Calculated properties

Cd2Mg3ZnTe6 (P1)
functional: MACE-MPA-0 (machine-learned potential)
ΔEf: -0.7 eV atom⁻¹

CdAg5 (F-43m)
functional: GGA-PBEsol
ΔEf: 0.1 eV atom⁻¹

Sc4InSiC2 (P-6m2)
functional: r2SCAN+SOC
ΔEf: -0.7 eV atom⁻¹

tetragonal zircon bismuth vanadate (I41/amd)
functional: GGA-PBEsol
ΔEf: -2.0 eV atom⁻¹

ZrNb2N (P4/nmm)
functional: r2SCAN+SOC
ΔEf: -0.9 eV atom⁻¹

rhombohedral lanthanum ferrite (R-3c)
functional: DFT-LDA
remark: doubtful
ΔEf: -2.8 eV atom⁻¹
expt.: LaFeO3 (Pnma): formation enthalpy = -2.848 eV/atom (298 K)

ZrSn3Te5Se3 (P1)
functional: DFT-LDA
ΔEf: -0.4 eV atom⁻¹

Rb2Li2GeO4 (C2/m)
functional: SCAN
remark: doubtful: it includes the strain energy of another functional's geometry
ΔEf: -1.8 eV atom⁻¹

ScY2AlO6 (C2/m)
functional: r²SCAN
ΔEf: -3.7 eV atom⁻¹

Y4OS3 (Cmmm)
functional: HSE
ΔEf: -2.3 eV atom⁻¹

Ag2MgGeTe4 (I-4)
functional: DFT-LDA
ΔEf: -0.1 eV atom⁻¹

ZrPtZn (Cmcm)
functional: r²SCAN
ΔEf: -0.9 eV atom⁻¹

Ge3Si2C (I-4m2)
functional: DFT-LDA
ΔEf: 0.4 eV atom⁻¹

Na2MoF5 (P4/mmm)
functional: DFT-LDA
remark: not the ground state
ΔEf: -2.5 eV atom⁻¹

Y2PtCu (Amm2)
functional: GGA-PBEsol
ΔEf: -0.8 eV atom⁻¹

In4SiGeS2Te4 (Amm2)
functional: GGA-PBEsol
ΔEf: -0.2 eV atom⁻¹